How well do first-principles methods describe K3VS4 (Pnma)?

Volume
- calculated, r2SCAN+rVV10: 26.92 Å³/atom
- measured: 27.56 Å³/atom (diffraction)